Calculated properties

Within DFT (LDA), ordered W0.5Mo0.5BiBr [P-6m2, #187] is found to have a net magnetic moment of 0.02 μB per atom.
Within DFT-PBEsol, PtFeNi6 [Fm-3m] (+0.75% biaxial strain in the (001) plane) is found to have a net magnetic moment of 0.86 μB per atom.
In the lab, CoPt (P4/mmm) shows a net moment of 1.2 μB/atom. Within AM05, fct CoPt (ferromagnetic) is found to have a net magnetic moment of 1.14 μB per atom.
K2OsCl4Br2 [Imm2, #44] was studied in DFT-PBEsol, where its net magnetic moment equals 0.22 μB per atom.
Within DFT (LDA), Ag2CoBi [Fm-3m, #225] (at the lattice parameters of Ag2CoSn) is found to have a net magnetic moment of 0.14 μB per atom.
Within mBJ, LiMnAsO4 (lithium manganese arsenate) [I-4, #82] (+1.6% axial strain in the [001] direction) is found to have a net magnetic moment of 0.71 μB per atom.
Within DFT (LDA), Mn2Fe4CdPb [R-3m, #166] is found to have a net magnetic moment of 1.71 μB per atom.
When unstrained YCo3 (R-3m) is measured, the saturation moment per atom is 0.38 μB (crystalline, average Co moment). Within DFT-PBEsol, YCo3 [R-3m] (-2.4% biaxial strain in the (0001) plane) is found to have a net magnetic moment of 0.76 μB per atom.